Q: What does DFT-PBEsol give for Na5Cl4Br in R-3m (-2.25% biaxial strain in the (0001) plane)?
A: The lattice parameter a is 3.911 Å, the lattice parameter c is 49.99 Å, the theoretical density is 2.532 g/cm3, the mean nearest-neighbor separation is 2.796 Å, the shortest bond length from Na to its first coordination sphere is 2.785 Å and the maximum first-shell Na–neighbour separation r_max is 2.894 Å.

Measurements on TiSi2 (Fddd) find a = 4.8, b = 8.268, c = 8.552 Å (diffraction, on the paper's own axes). Measurements on TiSi2 (Fddd) at ambient pressure find a density of 4.13 g/cm³ (pycnometry).
Task: estimate the DFT-r2SCAN result for C54 TiSi2 in Fddd (at 9 GPa).
Answer: lattice parameter a 4.695 Å, b-axis lattice constant 8.059 Å, lattice parameter c 8.400 Å, theoretical density 4.348 g/cm3, mean nearest-neighbor separation 2.490 Å and shortest bond length from Si to its first coordination sphere 2.482 Å

As measured, Na2MnCl4 (Pbam) has a = 6.93, b = 11.86, c = 3.86 Å (diffraction, on the paper's own axes). As measured, Na2MnCl4 (Sr2PbO4 type, Pbam) has a density of 2.54 g/cm³ (single crystal, X-ray density).
Q: What does DFT-PBE give for Na2MnCl4 in Pbam (no spin)?
A: The lattice parameter a is 6.751 Å, the b-axis lattice constant is 11.86 Å, the lattice parameter c is 3.677 Å, the theoretical density is 2.738 g/cm3 and the mean nearest-neighbor separation is 2.483 Å.

Q: What does PBE+U give for CuCrV2O8 in C2/m?
A: The lattice parameter a is 9.928 Å, the b-axis lattice constant is 9.067 Å, the lattice parameter c is 6.910 Å and the lattice parameter β (conventional cell) is 107.1 deg.

In experiments on TiAl (P4/mmm), the density is 3.8 g/cm³ (stoichiometric binary).
Q: What does DFT-PBEsol give for TiAl in R-3m?
A: The lattice parameter a is 2.849 Å, the lattice parameter c is 13.92 Å, the theoretical density is 3.811 g/cm3 and the mean nearest-neighbor separation is 2.844 Å.

Q: What does r²SCAN+D3(BJ) give for ordered PtTe0.5Se1.5 in P2/m, no. 10 (+2% biaxial strain in the (001) plane)?
A: The lattice parameter a is 6.735 Å, the b-axis lattice constant is 3.891 Å, the lattice parameter c is 10.00 Å, the theoretical density is 9.565 g/cm3, the mean nearest-neighbor separation is 2.562 Å and the shortest bond length from Pt to its first coordination sphere is 2.524 Å.

Experimentally, Cs2F6Ge (Fm-3m) has a = 9.021 Å (299 K, powder X-ray diffractometer) and a density of 4.1 g/cm³ (298 K).
Task: estimate the DFT-PBE result for Cs2F6Ge in Fm-3m, no. 225.
Answer: lattice parameter a 9.178 Å, theoretical density 3.887 g/cm3 and mean nearest-neighbor separation 2.159 Å

Q: What does DFT-PBEsol give for AlCl8Mg2Tl in Cmmm, no. 65?
A: The lattice parameter a is 7.865 Å, the b-axis lattice constant is 9.236 Å, the lattice parameter c is 8.508 Å, the theoretical density is 3.029 g/cm3, the mean nearest-neighbor separation is 2.386 Å and the shortest bond length from Cl to its first coordination sphere is 2.222 Å.

Q: What does PBE+U give for F6MnRbZn in Imma, no. 74?
A: The lattice parameter a is 7.242 Å, the b-axis lattice constant is 7.793 Å and the lattice parameter c is 10.32 Å.

Q: What does DFT-PBEsol give for InGaN2 in P63mc (at 4 GPa)?
A: The lattice parameter a is 3.264 Å, the lattice parameter c is 10.60 Å, the theoretical density is 7.218 g/cm3, the mean nearest-neighbor separation is 1.966 Å, the shortest bond length from Ga to its first coordination sphere is 1.872 Å and the maximum first-shell Ga–neighbour separation r_max is 2.030 Å.

Q: What does DFT-PBEsol give for CoNiSi2 in Pmn2_1, no. 31?
A: The lattice parameter a is 3.123 Å, the b-axis lattice constant is 5.180 Å, the lattice parameter c is 5.731 Å, the theoretical density is 6.226 g/cm3, the mean nearest-neighbor separation is 2.256 Å and the shortest bond length from Co to its first coordination sphere is 2.269 Å.

Q: What does PBE+D3(BJ) give for NbWTi2Se8 in P3m1 (at 6 GPa)?
A: The lattice parameter a is 3.322 Å, the lattice parameter c is 23.79 Å, the theoretical density is 7.335 g/cm3 and the mean nearest-neighbor separation is 2.528 Å.

Q: What does DFT-PBE give for GeMnPt in P6_3/mmc, no. 194 (no spin)?
A: The lattice parameter a is 4.278 Å, the lattice parameter c is 5.312 Å, the theoretical density is 12.73 g/cm3 and the mean nearest-neighbor separation is 2.532 Å.

Task: estimate the DFT-PBEsol result for Ag2H2OS in Pm, no. 6 (remark: doubtful).
Answer: lattice parameter a 4.171 Å

Q: What does DFT-r2SCAN give for HfO8Sn3 in Cmmm, no. 65?
A: The lattice parameter a is 7.242 Å, the b-axis lattice constant is 10.14 Å, the lattice parameter c is 3.548 Å, the theoretical density is 8.447 g/cm3, the mean nearest-neighbor separation is 2.182 Å and the shortest bond length from Hf to its first coordination sphere is 2.177 Å.

Q: What does rVV10 give for CrMo3S4Se4 in P3m1, no. 156 (+0.8% uniaxial strain along [11-20])?
A: The lattice parameter a is 3.260 Å, the lattice parameter c is 25.36 Å, the theoretical density is 5.549 g/cm3, the mean nearest-neighbor separation is 2.463 Å, the shortest bond length from Mo to its first coordination sphere is 2.434 Å and the maximum first-shell Mo–neighbour separation r_max is 2.562 Å.

Task: estimate the DFT-PBE result for HfWTi3C5 in R3m (-0.5% biaxial strain in the (0001) plane).
Answer: lattice parameter a 3.099 Å, lattice parameter c 38.31 Å, theoretical density 8.851 g/cm3, mean nearest-neighbor separation 2.185 Å, shortest bond length from C to its first coordination sphere 2.172 Å and maximum first-shell C–neighbour separation r_max 2.286 Å

Task: estimate the PBE+U result for Ba3CoSi2O8 in P-3m1.
Answer: lattice parameter a 5.665 Å and lattice parameter c 7.336 Å

As measured, Se (P3221) has a = 4.36, c = 4.95 Å (gray (hexagonal)) and a density of 4.81 g/cm³ (gray (metallic), hexagonal, 293 K).
Task: estimate the PBE+D3(BJ) result for trigonal Se in P3221.
Answer: lattice parameter a 4.059 Å, lattice parameter c 5.136 Å, theoretical density 5.368 g/cm3, mean nearest-neighbor separation 2.445 Å, shortest bond length from Se to its first coordination sphere 2.445 Å and maximum first-shell Se–neighbour separation r_max 2.445 Å

Q: What does DFT-PBE give for O6Pb2TiZr in P4/mmm, no. 123?
A: The lattice parameter a is 4.101 Å, the lattice parameter c is 8.114 Å, the theoretical density is 7.903 g/cm3 and the mean nearest-neighbor separation is 2.163 Å.

Task: estimate the DFT-PBE result for TiVO4 in I-4m2 (+1% uniaxial strain along [001]).
Answer: lattice parameter a 3.759 Å, lattice parameter c 9.658 Å, theoretical density 3.962 g/cm3, mean nearest-neighbor separation 1.926 Å, shortest bond length from V to its first coordination sphere 1.919 Å and maximum first-shell V–neighbour separation r_max 1.959 Å

Q: What does PBE+U give for Cr2F8KRb in Pmmn, no. 59?
A: The lattice parameter a is 7.597 Å, the b-axis lattice constant is 7.617 Å and the lattice parameter c is 6.375 Å.

Task: estimate the DFT (LDA) result for AgCu5Cl6 in P3m1 (+1.5% uniaxial strain along [11-20]).
Answer: lattice parameter a 3.665 Å, theoretical density 4.749 g/cm3, mean nearest-neighbor separation 2.257 Å, shortest bond length from Cl to its first coordination sphere 2.223 Å, maximum first-shell Cl–neighbour separation r_max 2.437 Å and mean ε_trans -0.607 %

Q: What does DFT-PBEsol give for AuCu3-type MgPd3?
A: The lattice parameter a is 3.906 Å, the theoretical density is 9.576 g/cm3 and the mean nearest-neighbor separation is 2.762 Å.